Simulation summary

Sc6Si10O29 (P-1) | r2SCAN (remark: without LO-TO splitting) | top zone-centre optical mode 1204 cm^-1
Ge2As2S7 (No. 43) | r2SCAN (remark: without LO-TO splitting) | top zone-centre optical mode 439 cm^-1
CaCoTi2O6 (R3) | r2SCAN+U (remark: without LO-TO splitting) | top zone-centre optical mode 727 cm^-1
Ca4Ta6O19 (No. 197) | HSE06 (remark: without LO-TO splitting) | top zone-centre optical mode 841 cm^-1
SiC (silicon carbide) (No. 205) | r2SCANh (remark: without LO-TO splitting) | top zone-centre optical mode 918 cm^-1; vs measured: SiC (3C (zinc blende), F-43m): highest zone-centre phonon = 797.5 cm⁻¹ (292 K, FTIR reflectance)
SiN (silicon mononitride) (No. 61) | r2SCANh (remark: without LO-TO splitting) | top zone-centre optical mode 996 cm^-1
K2Hf3O6(O2) (No. 12) | HSE06 (remark: without LO-TO splitting) | top zone-centre optical mode 954 cm^-1
TlAlTe2 (No. 122) | HSE06+D3 (remark: without LO-TO splitting) | top zone-centre optical mode 350 cm^-1
GeSi2Se6 (No. 15) | HSEsol (remark: without LO-TO splitting) | top zone-centre optical mode 477 cm^-1
BaBiScHfS6 (No. 7) | HSEsol (remark: without LO-TO splitting) | top zone-centre optical mode 399 cm^-1
Mg3Al3N5 (No. 160) | r2SCAN (remark: without LO-TO splitting) | top zone-centre optical mode 821 cm^-1
CaVO3 (No. 2) | r2SCAN+U (remark: without LO-TO splitting) | top zone-centre optical mode 708 cm^-1
HfTaO3N (No. 4) | HSE06 (remark: without LO-TO splitting) | top zone-centre optical mode 825 cm^-1
KBa7Fe2Ti3Nb3O24 (No. 160) | PBEsol+U (remark: without LO-TO splitting) | top zone-centre optical mode 797 cm^-1
K2LiTaSe2S2 (No. 42) | r2SCAN+rVV10 (remark: without LO-TO splitting) | top zone-centre optical mode 423 cm^-1
Rb3ReO5 (No. 4) | r2SCAN0 (remark: without LO-TO splitting) | top zone-centre optical mode 927 cm^-1
Ca3ZrTi2Si3O15 (No. 15) | PBE0 (remark: without LO-TO splitting) | top zone-centre optical mode 1014 cm^-1
MgBeSiO4 (No. 62) | r2SCAN (remark: without LO-TO splitting) | top zone-centre optical mode 1049 cm^-1
Na2Zn4W4SiO16F6 (No. 2) | r2SCANh (remark: without LO-TO splitting) | top zone-centre optical mode 939 cm^-1
Zn3Ti4Mo3O20 (No. 13) | r2SCANh (remark: without LO-TO splitting) | top zone-centre optical mode 915 cm^-1
PbBrCl (Pnma) | r2SCAN (remark: without LO-TO splitting) | top zone-centre optical mode 192 cm^-1
chalcopyrite copper aluminum telluride | HSE06+D3 (remark: without LO-TO splitting) | top zone-centre optical mode 343 cm^-1
BeAlF5 (No. 15) | r2SCAN (remark: without LO-TO splitting) | top zone-centre optical mode 879 cm^-1
CaAl2O4 (P21) | r2SCAN (remark: without LO-TO splitting) | top zone-centre optical mode 895 cm^-1
SrZn2O3 (No. 44) | r2SCAN (remark: without LO-TO splitting) | top zone-centre optical mode 636 cm^-1
Mn3ScO6 (Ia-3) | r2SCAN (remark: without LO-TO splitting) | top zone-centre optical mode 717 cm^-1
chalcopyrite beryllium silicon nitride | r2SCAN (remark: without LO-TO splitting) | top zone-centre optical mode 902 cm^-1
Lu2O3 (lutetia) (No. 12) | PBE0 (remark: without LO-TO splitting) | top zone-centre optical mode 637 cm^-1; vs measured: Lu2O3 (Ia-3): highest zone-centre phonon = 612 cm⁻¹ (Raman)
LiCaCuSiS4 (No. 14) | r2SCAN (remark: without LO-TO splitting) | top zone-centre optical mode 574 cm^-1
Ca2Mg2(CN2)N2 (No. 194) | HSE06 (remark: without LO-TO splitting) | top zone-centre optical mode 2285 cm^-1
monoclinic yttrium niobate | r2SCAN (remark: without LO-TO splitting) | top zone-centre optical mode 811 cm^-1; vs measured: highest zone-centre phonon = 832 cm⁻¹ (M fergusonite (monoclinic), Raman-active modes only, Raman spectroscopy)
PdS2 (R-3m) | HSE06+D3 (remark: without LO-TO splitting) | top zone-centre optical mode 370 cm^-1; vs measured: PdS2 (Pbca): highest zone-centre phonon = 482 cm⁻¹ (film, 10 nm, polarized Raman)